TeF<sub>6</sub> [R-3, no. 148] / the RPA on formation and cohesion (on r²SCAN's orbitals) / ΔE<sub>f</sub>^RPA: -2.08 eV per atom / cohesive energy in the random-phase approximation: 3.02 eV per atom
Zr<sub>2</sub>ZnC [Cmcm, no. 63] / the RPA on formation and cohesion (on r²SCAN's orbitals) (remark: from hcp Zr) / ΔE<sub>f</sub>^RPA: -0.675 eV per atom
MnNiSi<sub>2</sub> [P2<sub>1</sub>/m, no. 11] / the RPA on formation and cohesion (on r²SCAN's orbitals) (remark: from α-Mn) / ΔE<sub>f</sub>^RPA: -0.262 eV per atom
MgSnF<sub>6</sub> [R-3, no. 148] / the RPA on formation and cohesion (on r²SCAN's orbitals) (remark: from white Sn) / ΔE<sub>f</sub>^RPA: -3.11 eV per atom
Li<sub>5</sub>PS [P4/mmm, no. 123] / the RPA on formation and cohesion (on r²SCAN's orbitals) / ΔE<sub>f</sub>^RPA: -1.07 eV per atom / cohesive energy in the random-phase approximation: 2.97 eV per atom
CsCl-type CoGa / the RPA on formation and cohesion (on r²SCAN's orbitals) (remark: from ferromagnetic hcp Co) / ΔE<sub>f</sub>^RPA: -0.262 eV per atom [experiment: formation enthalpy -71 kJ/mol (B2)]
C15 LaPt<sub>2</sub> [Fd-3m, no. 227] / the RPA on formation and cohesion (on r²SCAN's orbitals) / ΔE<sub>f</sub>^RPA: -1.061 eV per atom
SrBr<sub>2</sub> [Pnma, no. 62] / the RPA on formation and cohesion (on r²SCAN's orbitals) / ΔE<sub>f</sub>^RPA: -2.44 eV per atom / cohesive energy in the random-phase approximation: 3.73 eV per atom [experiment: SrBr2 (P4/n): formation enthalpy -717.6 kJ/mol (298 K), cohesive energy 263.6 kcal/mol, or 3.81 eV per atom]
orthorhombic BaSi<sub>2</sub> [Pnma, no. 62] / the RPA on formation and cohesion (on r²SCAN's orbitals) / ΔE<sub>f</sub>^RPA: -0.41 eV per atom / cohesive energy in the random-phase approximation: 3.98 eV per atom [experiment: formation enthalpy -140 kJ/mol (powder, Knudsen effusion vapour pressures)]
Na<sub>2</sub>CN<sub>2</sub> [C2/m, no. 12] / the RPA on formation and cohesion (on r²SCAN's orbitals) / ΔE<sub>f</sub>^RPA: -0.53 eV per atom / cohesive energy in the random-phase approximation: 4.26 eV per atom
Pt<sub>9</sub>In<sub>2</sub>Bi [P4/mmm, no. 123] / the RPA on formation and cohesion (on r²SCAN's orbitals) (remark: from fcc In) / ΔE<sub>f</sub>^RPA: -0.332 eV per atom
LaRh2P2 [P4/nmm] / the RPA on formation and cohesion (on r²SCAN's orbitals) / ΔE<sub>f</sub>^RPA: -1.121 eV per atom